Simulation summary

Calculations on O8 Te2 Zr1 [No. 164] with PBE+D3(BJ) (remark: without LO-TO splitting) yield a highest phonon wavenumber at q = 0 (without LO–TO splitting) of 940 1/cm.
Calculations on an isolated sheet of Ge2 S3 Se1 with LDA (remark: doubtful: the gap is so narrow that the bands may be crossed or inverted) yield a calculated band gap of 0.04 eV.
Calculations on zinc-blende InSb [F-43m] with MACE-MPA-0 (machine-learned potential) yield an average volume per atom of 36.1 Å3/atom. Experiment gives it a volume of 33.85 Å³/atom (diffraction).
With rev-vdW-DF2, we obtain for B2Te5 [I4/m] an average volume per atom of 27.0 Å3/atom.
Calculations on BaSr2Ru3O9 [P4/mmm] (-1% uniaxial strain along [100]) with GGA-PBE yield an average volume per atom of 12.7 Å3/atom.
Calculations on Al2 As2 Ga1 P1 [No. 8] (+3.6% uniaxial strain parallel to [100]) with AM05 yield a CBM effective mass of 0.35 m0.
Calculations on BaGeO2S [P4/mmm] with GGA-PBE yield a ρ of 5.552 g cm⁻³, a mean nearest-neighbour distance of 2.310 Å, a unit-cell edge length a of 4.161 Å, a lattice parameter c of 4.732 Å and a mean distance between the germanium site and the 4 closest atoms of 2.081 Å.
Calculations on K1 La1 Pt2 Sb2 [No. 25] with PET-OMat-S (machine-learned potential) yield an average volume per atom of 27.1 Å3/atom.
With GGA-PBE, we obtain for O6 Pb2 Re1 Zn1 [No. 225] a density of electronic states g(E) within roughly 0.2 eV on either side of the Fermi level of 0.400 states/eV per atom, a spin polarization near the Fermi level of 40.80 % and a largest atomic spin magnetic moment of 0.471 Bohr magnetons.
Calculations on an isolated sheet of S2 Zr1 with WC yield a lowest zone-center optical phonon frequency (negative if imaginary) of 153.6 1/cm.
With GGA-PBE, we obtain for Ag2 Au1 Co1 [No. 25] (remark: doubtful) an average electron speed at the Fermi level of 2.517 10⁵ m/s.
Calculations on Hf1 O4 Zr1 [No. 115] (shear strain of +2.4% between the [001] and [110] directions) with GGA-PBEsol yield a lowest zone-center optical phonon frequency (negative if imaginary) of 99.98 1/cm and a direction-averaged optical dielectric constant of 5.360.
Calculations on Cd1 I2 [No. 166] with SevenNet-0+D3(BJ) (machine-learned potential) yield an average volume per atom of 35.6 Å3/atom. Experiment gives Cd1 I2 (P3m1) a volume of 35.47 Å³/atom (diffraction).
Calculations on Pb2AlTaO6 [P4/mmm] (-1% biaxial strain in the (001) plane) with GGA-PBE yield a unit-cell edge length a of 3.947 Å, a lattice parameter c of 7.976 Å, a ρ of 9.601 g cm⁻³, a mean nearest-neighbour distance of 2.103 Å, a minimum distance from Pb to its nearest neighbors of 2.619 Å and a maximum first-shell bond length around lead of 3.005 Å.
Calculations on Ge1 Pt4 Si3 [No. 6] ([010] axis strained by +1.6%, remaining dimensions unchanged) with WC yield a calculated band gap of 0.00 eV.
With GGA-PBEsol, we obtain for Cd1 Mg3 Se2 Te2 [No. 47] (remark: doubtful: the gap is so narrow that the bands may be crossed or inverted) a calculated minimum direct band gap of 0.255 eV.
Calculations on CaB2SnO6 [R-3] (at 6 GPa) with GGA-PBEsol yield a static εr of 9.1.
With GGA-PBE, we obtain for Ag2 Cu3 In1 Sn2 [No. 6] (+2% uniaxial strain parallel to [010]) a unit-cell edge length a of 5.100 Å, a b-axis length of 4.484 Å, a lattice parameter c of 6.731 Å, a ρ of 8.332 g cm⁻³, a mean nearest-neighbour distance of 2.712 Å and a minimum distance from Sn to its nearest neighbors of 2.722 Å.
Calculations on β-MoGe2 [No. 139] (shear strain of +2.4% between the [100] and [001] directions) with LDA yield a calculated band gap of 0.00 eV. When unstrained MoGe2 (phase not stated) is measured, the band gap is 0 eV (metallic, no gap).
With HSE, we obtain for Al1 Ge2 Sb1 Se5 [No. 156] a calculated minimum direct band gap of 0.911 eV.
With MACE-MPA-0 (machine-learned potential), we obtain for Mg2SnCdS4 [P4/mmm] (remark: without LO-TO splitting) a highest phonon wavenumber at q = 0 (without LO–TO splitting) of 299 1/cm.
Calculations on Cu [Fm-3m] with LDA yield an average volume per atom of 11.0 Å3/atom. Measurements on it find a volume of 11.81 Å³/atom (diffraction).
With GGA-PBE, we obtain for an isolated sheet of Bi1 Sb1 Se1 Te2 (uniaxial strain of +3.2% in the sheet plane, transverse to the shortest primitive vector, no Poisson relaxation) a lowest zone-center optical phonon frequency (negative if imaginary) of 36.67 1/cm.
Calculations on B1 N1 [No. 187] (biaxially strained by +1.5% in the (0001) plane) with rev-vdW-DF2 yield an average volume per atom of 9.1 Å3/atom. In the lab, unstrained B1 N1 (F-43m) shows a volume of 5.91 Å³/atom (diffraction).